DFT results

* Zr5Zn2Al [I4/mmm]: PET-MAD-S 1.6 (machine-learned potential) (remark: without LO-TO splitting) top zone-centre optical mode 238 cm⁻¹
* bcc elemental iron [Im-3m], (110)-plane biaxial strain: +2%: OFR2 average volume per atom 11.1 Å³ per atom; vs measured: unstrained Fe (Im-3m): volume 11.70 Å³/atom (8 K, diffraction)
* WRu2Co [Pmm2], on the lattice of NbRu2Co: hybrid DFT (HSE06) average DOS within approximately ±0.2 eV of the Fermi level 0.471 states/eV per atom
* monoclinic ZrPt$_{2}$S$_{6}$ [C2/m]: HSE06+D3 calculated minimum direct band gap 1.973 eV
* tetragonal Sr$_{3}$Lu$_{2}$O$_{5}$Te [P4/mmm]: hybrid DFT (HSE06) elastic tensor component C$_{33}$ 105.9 GPa, elastic tensor component C$_{44}$ 27.54 GPa, ν$_{VRH}$ 0.331, longitudinal sound speed in the polycrystalline material 4.745 km s⁻¹, v$_{t}$ (polycrystal) 2.384 km s⁻¹, Debye characteristic temperature from elastic data 298.1 K
* Co7Pd [P-6m2]: BEEF-vdW (remark: doubtful: it includes the strain energy of another functional's geometry) formation energy from the elements 0.05 eV/atom
* Al2SSe2 [I41md], at 4 GPa: M06 calculated minimum direct band gap 3.987 eV
* monoclinic Ag$_{2}$ZnSiSeTe$_{3}$ [Cm]: DFT (PBEsol) Voigt–Reuss–Hill shear modulus 16.68 GPa, VRH-averaged elastic modulus E 45.20 GPa, ν$_{VRH}$ 0.355, longitudinal sound speed in the polycrystalline material 3.576 km s⁻¹, v$_{t}$ (polycrystal) 1.697 km s⁻¹, Debye characteristic temperature from elastic data 188.0 K